Simulation summary

With r2SCAN+rVV10, we obtain for Ti₄Co₃Cu (Pmmm) (remark: doubtful) a volume of 13 Å³ per atom.

With r2SCAN+D4+SOC, we obtain for Zn4S3Se (P-4m2) (at 4 GPa) a volume of 19 Å³ per atom.

With r2SCAN meta-GGA, we obtain for β-Al₂TiO₅ a lattice constant a of 3.592 Å, a lattice constant b of 9.347 Å, a lattice constant c of 9.671 Å, a density of 3.720 g/cm³, a mean distance to the nearest neighbour of 1.849 Å and a shortest distance from Ti to its first shell of neighbours of 1.832 Å. Experiment gives it a = 3.593, b = 9.431, c = 9.637 Å (orthorhombic pseudobrookite type, powder, 300 K, Cmcm setting, time-of-flight neutron diffraction, on the paper's own axes) and a density of 3.68 g/cm³.

Calculations on BaTiN₂ (P4/nmm) with TASK (remark: doubtful) yield a mean electron mass of 0.32 electron masses.

With optB86b-vdW, we obtain for La₂PtNiN (P4/mmm) a volume of 19 Å³ per atom.

With PET-OMat-S (machine-learned potential), we obtain for B₂NP (R3m) a bulk modulus of 215 GPa.

Calculations on CuBC4N4 (P-43m) (-4.5% uniaxial strain along [001], other dimensions held) with GGA-PBEsol yield a static permittivity of 4.

Calculations on LiRhS₂ (P3̄m1) with PET-MAD-S 1.6+D3(BJ) (machine-learned potential) yield an elastic constant C44 of 36.43 GPa, a Poisson's ratio (Hill average) of 0.275, a longitudinal speed of sound in a polycrystal of 5.429 km/s, a transverse speed of sound in a polycrystal of 3.026 km/s and an elastic Debye temperature of 403.9 K.

With HISS+SOC, we obtain for Ta6Te3S (Amm2) (-3% uniaxial strain along [010], other dimensions held) a computed band gap of 0.0 eV.

With HSE06 hybrid DFT, we obtain for CsRbLi₄BiSb (Pmm2) a lattice constant a of 4.834 Å, a lattice constant b of 7.529 Å, a lattice constant c of 6.948 Å, a density of 3.789 g/cm³, a mean distance to the nearest neighbour of 3.002 Å and a shortest distance from Rb to its first shell of neighbours of 3.595 Å.

Calculations on CoCuSn₄ (P4/mmm) with LAK yield a density of states within about 0.2 eV of the Fermi level of 0.431 states/eV per atom.

With HSE06 hybrid DFT, we obtain for Sc₂AlGa (P4/mmm) (remark: doubtful: it includes the strain energy of another functional's geometry) an energy of formation of -0.6 eV per atom.

Calculations on Zr₂GeSiO₈ (I4̄) with r2SCAN meta-GGA yield a volume of 10 Å³ per atom.

Calculations on Cs2Na2STe (P4mm) with GGA-PBEsol yield an elastic constant C13 of 14.58 GPa, an elastic constant C33 of 29.86 GPa, an elastic constant C44 of 7.76 GPa, a Poisson's ratio (Hill average) of 0.284, a longitudinal speed of sound in a polycrystal of 2.879 km/s and a transverse speed of sound in a polycrystal of 1.581 km/s.

With GW (G0W0 from r2SCAN), we obtain for alpha-V₂O₅ (+1.5% uniaxial strain along [010]) a computed band gap of 3.5 eV. In the lab, unstrained V2O5 (orthorhombic alpha-V2O5, Pmmn) shows an optical gap of 2.47 eV (powder, UV-Vis absorption).

With SevenNet-0 (machine-learned potential), we obtain for Cu₂BiAlOSe₃ (P1) (remark: without LO-TO splitting) a top optical phonon of 672 cm⁻¹.

Calculations on MnAg₂ (P4/nmm) with GGA-PBEsol (remark: not the ground state; doubtful) yield a spin polarisation near the Fermi level of 28.23 %.

Calculations on YSc₂In₃N₆ (P3̄m1) with PET-OMat-S (machine-learned potential) yield a bulk modulus of 165 GPa.

Calculations on Rb₂PdCdHgCl₈ (Cm) with PET-OMat-S (machine-learned potential) yield an energy of formation of -1.3 eV per atom.

Calculations on ScSnTe (P4/nmm) (at 2 GPa) with HSE06 hybrid DFT yield a density of states within about 0.2 eV of the Fermi level of 0.357 states/eV per atom.

Calculations on La₂PdZnAs₂O₂ (P4̄m2) (+2.4% biaxial strain in the (110) plane) with GGA-PBEsol yield a density of states within about 0.2 eV of the Fermi level of 0.455 states/eV per atom, an energy relative to the unstrained cell of 8.357 meV/atom and a mean in-plane stress, positive in tension of 3.026 GPa.

Calculations on B2 RhIn (-1.6% biaxial strain in the (110) plane) with PET-OMat-S (machine-learned potential) yield an energy relative to the unstrained cell of 6.542 meV/atom and a mean in-plane stress, positive in tension of -4.043 GPa.

With PET-OMAD-S (machine-learned potential), we obtain for AgAlSe2 (P-4m2) (-1.5% biaxial strain in the (001) plane) a volume of 24 Å³ per atom. Experiment gives unstrained AgAlSe2 (I-42d) a volume of 23.83 Å³/atom (diffraction).

With GGA-PBEsol, we obtain for NaCd₂InSe₃S (Cm) a longitudinal speed of sound in a polycrystal of 3.489 km/s, a transverse speed of sound in a polycrystal of 1.558 km/s and an elastic Debye temperature of 172.1 K.